Simulation summary

At the vdW-DF2 level, SbB2NAs2 in Imm2, No. 44 (remark: doubtful: it includes the strain energy of another functional's geometry) shows an E_form of 0.31 eV per atom. According to hybrid DFT (HSE06), Mg2Zn5S5Se2 in Cm has a calculated electronic band gap of 3.12 eV. According to DFT (r2SCAN), Ni8Sb2P in C2/m, No. 12 (on the lattice of Ni8As2P) has a mean nearest-neighbour distance of 2.244 Å and an average Sb-site bond length (9 nearest neighbors) of 2.493 Å. According to DFT (r2SCAN), Rb3KZn2Pb2 in Pm (-2.25% biaxial strain in the (001) plane) has an average electron effective mass of 0.43 m0. At the PET-MAD-S 1.6 (machine-learned potential) level, zinc-blende beryllium telluride (+1.2% uniaxial strain along [110]) shows an energy relative to the unstrained structure of 1.005 meV/atom and a uniaxial stress σ (positive in tension) of 1.151 GPa. According to HSE12, Au4CuGa in Cmmm, No. 65 (remark: doubtful: it relaxed to a cell whose proportions differ from the given one's by over 8%) has a calculated electronic band gap of 0.00 eV. At the hybrid DFT (HSE06) level, Mg2SeS in Pmc21 shows an average electron effective mass of 0.24 m0. According to OFR2, Mo3PtB4 in Pmmm (+1.5% uniaxial strain along [100]) has a power reflection coefficient at 589 nm of 60.80 %, an index of refraction at 589 nm of 3.244, an extinction coefficient k at 589 nm of 3.884, an index of refraction at 193 nm of 2.030 and an extinction coefficient k at 193 nm of 2.314. At the PBEsol+D3 level, Cs3NaAu2Sb2 in Pm, No. 6 shows an average electron effective mass of 0.50 m0. At the DFT (PBEsol) level, magnesium orthotitanate in I4/mmm, No. 139 shows an E_form of -2.62 eV per atom. As measured, Mg2TiO4 (Fd-3m) has a formation enthalpy of -2165 kJ/mol, or -3.2056 eV/atom (298 K). At the DFT-LDA level, titanium monocarbide in P6_3/mmc, No. 194 (at 2 GPa) shows a density of states within about 0.2 eV of the Fermi energy of 0.262 states/eV per atom and an average vF of 4.237 10⁵ m/s. According to TPSS, Pt3CuGe6 in R-3m (+3% uniaxial strain along [0001], other dimensions held) has a density of states within about 0.2 eV of the Fermi energy of 0.362 states/eV per atom. At the HISS+SOC level, BaZnPb6 in P4/mmm, No. 123 (on the lattice of BaZnIn6) (remark: doubtful) shows a density of states within about 0.2 eV of the Fermi energy of 0.339 states/eV per atom. According to DFT (r2SCAN), HfZrV6Ge4 in Amm2, No. 38 (+1.2% biaxial strain in the (001) plane) has a V/N of 15.6 A^3/atom. At the rev-vdW-DF2 level, HfTi2S2Se4 in P3m1, No. 156 shows a bulk modulus of 36 GPa. According to GAM, BaCuSO6 in P312 has a calculated electronic band gap of 0.00 eV. According to r2SCAN+D3(BJ), dimorphite (tetraarsenic trisulfide) in Pnma, No. 62 (+1% biaxial strain in the (001) plane, other dimensions held) has an average electron effective mass of 1.02 m0. At the DFT (PBEsol) level, ScNiNSe in P4/mmm, No. 123 shows a V/N of 13.9 A^3/atom. According to optB88-vdW, BaIrRh2In4 in R-3m, No. 166 (+4.5% biaxial strain in the (11-20) plane) has a density of states within about 0.2 eV of the Fermi energy of 0.567 states/eV per atom. At the r2SCANh level, alpha-magnesium pyrovanadate (-3% uniaxial strain along [010]) shows a V/N of 11.5 A^3/atom. Experiment gives unstrained Mg2V2O7 (P21/c) a volume of 11.74 Å³/atom (diffraction). At the DFT (r2SCAN) level, YZrNO2 in I212121 (at 8 GPa) shows an average electron effective mass of 0.57 m0. According to DFT (r2SCAN), MgTl2P2 in P6_3/mmc, No. 194 has an E_form of -0.10 eV per atom. According to hybrid DFT (HSE06), cubic spinel zinc gallate (+1.6% uniaxial strain along [001]) has an average electron effective mass of 0.27 m0. At the WC level, Pd4Ag2MgZn in P4/mmm, No. 123 shows a density of states within about 0.2 eV of the Fermi energy of 0.273 states/eV per atom. According to DFT (r2SCAN), CaCu4As2 in P42/mnm has a crystal density of 6.790 g/cm^3, a mean nearest-neighbour distance of 2.524 Å, an a-axis lattice constant of 7.457 Å, a lattice constant c of 3.907 Å and an average As-site bond length (6 nearest neighbors) of 2.476 Å. At the DFT (PBEsol) level, In2Si2O7 in Fd-3m (+1% biaxial strain in the (001) plane) shows an average electron effective mass of 0.27 m0. At the r2SCAN+rVV10 level, MoTaSeTe3 in P3m1, No. 156 (remark: doubtful: it includes the strain energy of another functional's geometry) shows an E_form of -0.47 eV per atom. At the GLLB-SC level, Zn6S2Te3Se in P1, No. 1 shows a calculated electronic band gap of 1.96 eV. According to rev-vdW-DF2, H2Ca2O3 in P-3m1 has a strong-absorption onset (α = 10 μm⁻¹) of 5.000 eV, a power reflection coefficient at 589 nm of 8.280 %, an index of refraction at 589 nm of 1.808, an extinction coefficient k at 589 nm of 0.000, an index of refraction at 193 nm of 1.892 and an extinction coefficient k at 193 nm of 0.426. At the DFT (r2SCAN) level, Zn2Ga3AlO8 in R-3m, No. 166 shows a calculated electronic band gap of 3.52 eV. At the hybrid DFT (HSE06) level, Zn2SnPbW2O12 in P-3, No. 147 (on the lattice of Zn2SnGeW2O12) shows a calculated minimum vertical band gap of 3.363 eV. At the DFT (PBEsol) level, Ti2TaMn3 in P4/mmm, No. 123 shows an E_form of -0.30 eV per atom.